{"formula": "Co7Ni5", "sg": "Pmm2", "xc": "EAM (force field)", "remark": "without LO-TO splitting", "top optical phonon [cm-1]": 318}
{"formula": "Zn2VSe4", "sg": "I-4", "xc": "MACE-MPA-0 (machine-learned potential)", "remark": "without LO-TO splitting", "top optical phonon [cm-1]": 276}
{"formula": "LaAg2InO2Se2", "sg": "P4mm", "xc": "SevenNet-0 (machine-learned potential)", "remark": "without LO-TO splitting", "top optical phonon [cm-1]": 408}
{"formula": "Hf3SnS7Se", "sg": "P3m1", "xc": "PET-OMat-S+D3(BJ) (machine-learned potential)", "remark": "without LO-TO splitting", "top optical phonon [cm-1]": 358}
{"formula": "ZnIn2GeO6", "sg": "P-3m1", "xc": "BEEF-vdW", "remark": "without LO-TO splitting", "top optical phonon [cm-1]": 633}
{"formula": "B1 sodium fluoride", "case": "under biaxial strain of +1.6% in the (001) plane, other dimensions fixed", "xc": "DFT (PBEsol)", "remark": "without LO-TO splitting", "top optical phonon [cm-1]": 249, "observed": "unstrained NaF (Fm-3m): highest zone-centre phonon = 250.5 cm⁻¹"}
{"formula": "Ir8Ni", "sg": "I4/mmm", "xc": "SevenNet-l3i5 (machine-learned potential)", "remark": "without LO-TO splitting", "top optical phonon [cm-1]": 207}
{"formula": "ordered La4YSbSe0.5S1.5", "sg": "C2/m", "xc": "PET-OMat-S (machine-learned potential)", "remark": "without LO-TO splitting", "top optical phonon [cm-1]": 265}
{"formula": "SrNi2In2", "sg": "C2/m", "xc": "DFT (PBEsol)", "remark": "without LO-TO splitting", "top optical phonon [cm-1]": 232}
{"formula": "Li4UO5", "sg": "I4/m", "case": "+0.75% biaxial strain in the (001) plane", "xc": "N12", "remark": "without LO-TO splitting", "top optical phonon [cm-1]": 713}
{"formula": "Sc4NiAu2Ga", "sg": "R-3m", "xc": "hybrid DFT (HSE06)", "remark": "without LO-TO splitting", "top optical phonon [cm-1]": 235}
{"formula": "CsAgGeF6", "sg": "P312", "xc": "PET-MAD-S 1.6 (machine-learned potential)", "remark": "without LO-TO splitting", "top optical phonon [cm-1]": 600}
{"formula": "Hg3Zn3SeTe5", "sg": "P3m1", "xc": "PET-MAD-S 1.6 (machine-learned potential)", "remark": "without LO-TO splitting", "top optical phonon [cm-1]": 215}
{"formula": "zinc sulfide", "sg": "P3m1", "case": "at a pressure of 6 GPa", "xc": "DFT (PBEsol)", "remark": "without LO-TO splitting", "top optical phonon [cm-1]": 369, "observed": "ZnS (F-43m) at ambient pressure: highest zone-centre phonon = 277 cm⁻¹ (Raman scattering at room temperature)"}
{"formula": "TlLiHgTe2", "sg": "I-4m2", "xc": "DFT (LDA)", "remark": "without LO-TO splitting", "top optical phonon [cm-1]": 269}
{"formula": "Hf5Zn2Al", "sg": "I4/mmm", "xc": "PET-MAD-S 1.6 (machine-learned potential)", "remark": "without LO-TO splitting", "top optical phonon [cm-1]": 255}